Simulation summary

PBE0 predicts that FeO (Fm-3m) (on the r2SCAN+U structure) has a computed band gap of 2.98 eV. HSE06 predicts that rhombohedral KIO3 (R3m, no. 160) has a computed band gap of 3.95 eV. Measurements on KIO3 (P1) find an optical gap of 4.02 eV (single crystal, 298 K, optical absorption edge). BEEF-vdW predicts that Ir2S3 (Pbcn, no. 60) has a computed band gap of 0.79 eV. G0W0 from r2SCAN predicts that cubic CsSnCl3 (Pm-3m) (on the r2SCAN+rVV10 structure) has a computed band gap of 2.00 eV. In experiments on it, the band gap is 2.83 eV (cubic perovskite, powder, 300 K, UV-visible diffuse reflectance). HSE06 gives BaZnP2O7 (P-1, no. 2) a computed band gap of 6.45 eV. PBE0 predicts that BiCu3S3 (P212121) (on the r2SCAN structure) has a computed band gap of 2.39 eV. In experiments on it, the band gap is 1.2 eV (wittichenite). DD-RSH-CAM with spin-orbit coupling predicts that CsIO3 (R3m, no. 160) (structure relaxed at the r²SCAN level) has a computed band gap of 5.72 eV. Experiment gives it a band gap of 4.2 eV (powder). r2SCAN, corrected for spin-orbit coupling gives Sm4GaSbS9 (Aea2, no. 41) (remark: 4f levels left out) a computed band gap of 2.52 eV. When it is measured, the band gap is 2.23 eV (orthorhombic). PBE0 predicts that KYbSiS4 (P21) has a computed band gap of 2.91 eV. Measurements on KYbSiS4 (monoclinic) find a band gap of 2.34 eV (single crystal). PBE0 gives marokite (CaMn2O4) a computed band gap of 4.67 eV. DD-r2SCANH with spin-orbit coupling gives chalcopyrite CuAlTe2 (r2SCAN+rVV10 optimized structure) a computed band gap of 2.20 eV. As measured, CuAlTe2 (I-42d) has a band gap of 2.06 eV. r2SCAN+D4 gives Bi2MoO6 (P21/c) a computed band gap of 2.82 eV. Experimentally, Bi2MoO6 (orthorhombic Aurivillius, Pca21) has a band gap of 2.56 eV (powder, UV-vis diffuse reflectance). r2SCAN0 gives NaCl (structure relaxed at the r²SCAN level) a computed band gap of 7.74 eV. As measured, it has a band gap of 8.5 eV. B3LYP gives KAg11V4O16 (Pbca, no. 61) (structure relaxed at the r²SCAN level) a computed band gap of 2.48 eV. G0W0 from r2SCAN with spin-orbit coupling predicts that Ni3TeO6 (R3, no. 146) (r2SCAN+U relaxed structure) has a computed band gap of 2.74 eV. As measured, it has an optical gap of 2.6 eV (roughly, the onset of strong interband transitions, at 4.2 and 300 K, from optical transmittance, on a single crystal). vdW-DF-cx gives rutile ZnF2 a computed band gap of 3.57 eV. When ZnF2 (P42/mnm) is measured, the band gap is 7.0 eV. QSGW with the vertex predicts that scheelite-type BaWO4 (I41/a, no. 88) (structure relaxed at the r²SCAN level) has a computed band gap of 8.09 eV. DD-r2SCANH with spin-orbit coupling gives orthorhombic LiGaS2 (structure relaxed at the r²SCAN level) a computed band gap of 5.05 eV. Experiment gives LiGaS2 (Pna21) a band gap of 4.15 eV (orthorhombic Pna21, single crystal, optical absorption). r2SCANh gives rutile MnF2 a computed band gap of 4.23 eV. In the lab, MnF2 (P42/mnm) shows a band gap of 9.0 eV (rutile). HSEsol gives romarchite (SnO) a computed band gap of 0.28 eV. As measured, it has a band gap of 0.7 eV (indirect, optical absorption). HSEsol gives tetragonal Na3SbS4 a computed band gap of 3.13 eV. BEEF-vdW predicts that β-SrCN2 has a computed band gap of 3.24 eV. LC-ωPBE gives beta-K2SO4-type Ba2SiO4 (structure relaxed at the r²SCAN level) a computed band gap of 11.98 eV. HSE06 gives UO2 (Fm-3m, no. 225) a computed band gap of 2.44 eV. Experimentally, it has a band gap of 1.87 eV (approximate value). DD-RSH-CAM with spin-orbit coupling gives Na2SrGeS4 (R3c, no. 161) (structure relaxed at the r²SCAN level) a computed band gap of 4.84 eV. Measurements on it find a band gap of 3.8 eV (powder, optical absorption edge). revPBE gives cubic TiBr4 (remark: it relaxed far from the starting structure) a computed band gap of 2.94 eV. HISS gives spinel CdCr2Se4 (Fd-3m) (on the r2SCAN structure) a computed band gap of 1.56 eV. Measurements on CdCr2Se4 (Fd-3m) find a band gap of 1.16 eV (20 K). r2SCANh gives L21 Ru2HfSn a computed band gap of 0.34 eV. HSE06+D3 gives Tl3CuNb2Se12 (P21/c) (remark: D3 may have made this false) a computed band gap of 1.69 eV. r2SCAN+D4 gives B6P (R-3m, no. 166) a computed band gap of 2.68 eV. In the lab, it shows a band gap of 3.35 eV. HSE06, corrected for spin-orbit coupling predicts that Pb2MnO4 (P-421c, no. 114) has a computed band gap of 2.39 eV. PBE0 gives K2Mg(CO3)2 (R-3m, no. 166) a computed band gap of 7.02 eV.